Simulation summary

| Formula | Space group | System | Theory | Remark | Result | experiment |
|---|---|---|---|---|---|---|
| CaO$_{6}$PbTi$_{2}$ | P4/mmm | P = 2 GPa | PBEsol+U | - | volume 11.8 A^3/atom | - |
| ζ′-Au$_{5}$Sn | - | - | PBEsol | - | bulk modulus 147 GPa | - |
| Ge$_{2}$PdPt$_{5}$Si | Amm2 | +0.8% biaxial strain parallel to (001) | MACE-MPA-0 (machine-learned potential) | - | E$_{strained}$ − E$_{unstrained}$ 0.788 meV per atom; average in-plane stress (σ$_{xx}$ + σ$_{yy}$)/2 (tensile > 0) 1.018 GPa | - |
| 2H-I$_{2}$Pb | - | (0001) in-plane biaxial strain of -2.25%, no out-of-plane cell relaxation | r²SCAN+D3(BJ) | - | E$_{strained}$ − E$_{unstrained}$ 5.162 meV per atom; average in-plane stress (σ$_{xx}$ + σ$_{yy}$)/2 (tensile > 0) -0.900 GPa | - |
| CaKNbO$_{6}$W | F$\bar{4}$3m | - | PBE | - | volume 12.7 A^3/atom | - |
| C$_{8}$GeSi$_{7}$ | P3m1 | - | revPBE | - | electron band mass 0.35 m0 | - |
| Ga$_{2}$N$_{5}$Sc$_{3}$ | C2/m | - | PBEsol | - | lattice parameter along the a axis 10.29 angstrom; lattice constant b 3.109 angstrom; lattice parameter c 7.540 angstrom; theoretical density 5.422 g/cm3; mean NN distance 2.151 angstrom; lattice angle β of the conventional cell 119.1 ° | - |
| Co$_{4}$InTl | P$\bar{6}$m2 | P = 4 GPa | LDA | - | volumetric strain -2.128 % | - |
| AlFPbS$_{2}$ | P4/mmm | - | HSE06@PBE | - | calculated E$_{g}$ (direct) 1.327 eV | - |
| HfO$_{8}$Sn$_{2}$Ti | C2/m | - | SevenNet-l3i5 (machine-learned potential) | - | volume 12.2 A^3/atom | - |
| S$_{7}$SeW$_{4}$ | Cm | - | PBE+D3(BJ) | doubtful | electron band mass 0.49 m0 | - |
| BiTe$_{4}$V | P$\bar{6}$m2 | - | PBE+D3(BJ) | - | total magnetic moment per atom 0.14 μB per atom | - |
| InN$_{8}$ScY$_{6}$ | R$\bar{3}$m | -3% biaxial strain parallel to (10$\bar{1}$0) | PET-OMat-S (machine-learned potential) | - | volume 13.5 A^3/atom | - |
| Bi$_{2}$S$_{3}$ | R$\bar{3}$m | - | CHGNet 0.3.0+D3(BJ) (machine-learned potential) | - | volume 25.2 A^3/atom | Bi2S3 (Pnma): volume 24.91 Å³/atom (diffraction) |
| Ag$_{3}$Ru$_{7}$ | P$\bar{6}$m2 | - | LDA | - | volume 13.9 A^3/atom | - |
| zinc-blende GeSn | - | - | PBE | - | bulk modulus 43 GPa | - |